Computed values

[r²SCAN] Ag2ZnSbS4 [I-4]: total magnetic moment per atom = 0.10 μB per atom
[r²SCAN] Fe3NiSi [P213]: total magnetic moment per atom = 1.73 μB per atom
[r²SCAN] Sc2TiZnC [P4/mmm]: total magnetic moment per atom = 0.00 μB per atom
[r²SCAN+U] Rb2WF6 [P-3m1]: total magnetic moment per atom = 0.22 μB per atom
[r²SCAN] NiRhPdGa [F-43m]: total magnetic moment per atom = 0.27 μB per atom
[r²SCAN+rVV10] Ce(HSeO3)(SeO3) [Pca21]: total magnetic moment per atom = 0.05 μB per atom
[r²SCAN+rVV10] KPuI6 [R-3]: total magnetic moment per atom = 0.00 μB per atom
[r²SCAN] Ca2Mg3Rh [R-3m]: total magnetic moment per atom = 0.18 μB per atom
[r²SCAN+rVV10] K2NbBr6 (potassium hexabromoniobate(IV)) [I4/mmm]: total magnetic moment per atom = 0.11 μB per atom
[r²SCAN] Fe3Si (triiron silicide) [Pm-3n]: total magnetic moment per atom = 1.90 μB per atom; vs observed: Fe3Si (Fm-3m): saturation moment per atom = 1.2 μB (saturation magnetization)
[r²SCAN] Cs3CuF7 [P4/mbm]: total magnetic moment per atom = 0.01 μB per atom
[r²SCAN] CeBePuN3 [P21/m]: total magnetic moment per atom = 0.83 μB per atom
[r²SCAN+U] FeV3O8 [P-1]: total magnetic moment per atom = 0.00 μB per atom
[r²SCAN] YbNb(BO3)2 [R-3]: total magnetic moment per atom = 0.10 μB per atom
[r²SCAN+rVV10] FeTaSe3 [P21/m]: total magnetic moment per atom = 0.00 μB per atom
[r²SCAN+U] CoV3(PO4)6 [P1]: total magnetic moment per atom = 0.12 μB per atom
[r²SCAN] YCo2Al2 [I4/mmm]: total magnetic moment per atom = 0.00 μB per atom
[r²SCAN+rVV10] C5H18CeClO10 [P-1]: total magnetic moment per atom = 0.03 μB per atom
[r²SCAN] Li3Ce2PuS6 [C2/m]: total magnetic moment per atom = 0.58 μB per atom
[r²SCAN+U] Cd2AuPuO6 [C2/m]: total magnetic moment per atom = 0.30 μB per atom
[r²SCAN+U+rVV10] KVSbI6 [P312]: total magnetic moment per atom = 0.00 μB per atom
[r²SCAN] LaMg2GaSi [I4mm]: total magnetic moment per atom = 0.06 μB per atom
[r²SCAN+rVV10] Rb3Ce2AcSe6 [C2/m]: total magnetic moment per atom = 0.00 μB per atom
[r²SCAN+rVV10] TcI3Cl [C2/m]: total magnetic moment per atom = 0.00 μB per atom
[r²SCAN+rVV10] CsRb2Np3S8 [R3m]: total magnetic moment per atom = 0.21 μB per atom
[r²SCAN] MgNi3Si2 [P6/mmm]: total magnetic moment per atom = 0.04 μB per atom
[r²SCAN+rVV10] MnP2S8 [P-1]: total magnetic moment per atom = 0.00 μB per atom
[r²SCAN] YCoRh2Ga4 [R-3m]: total magnetic moment per atom = 0.00 μB per atom
[r²SCAN] MoCr2Pt8 [C2/m]: total magnetic moment per atom = 0.00 μB per atom
[r²SCAN] ordered CoAs0.25P0.75 [Pm]: total magnetic moment per atom = 0.15 μB per atom
[r²SCAN+U+rVV10] Cs3RbMn2Br9 [P-3m1]: total magnetic moment per atom = 0.60 μB per atom
[r²SCAN+rVV10] Ba2NiPaS5 [Cmc21]: total magnetic moment per atom = 0.00 μB per atom